{"formula": "MgPd5Te4", "sg": "C2", "xc": "PBEsol", "energy of formation [eV/atom]": -0.40}
{"formula": "Hg3V2O8", "sg": "P4332, cubic", "xc": "r²SCAN+U", "energy of formation [eV/atom]": -1.43}
{"formula": "hexagonal molybdenum ditelluride", "lab value": "density 7.7 g/cm³", "xc": "optB86b-vdW", "density [g/cm³]": 7.67, "energy above competing phases [meV/atom]": -78}
{"formula": "hafnium", "sg": "I-43d, cubic", "lab value": "Hf (P63/mmc): volume 22.38 Å³/atom (diffraction)", "xc": "r²SCAN", "volume [Å³/atom]": 22.4}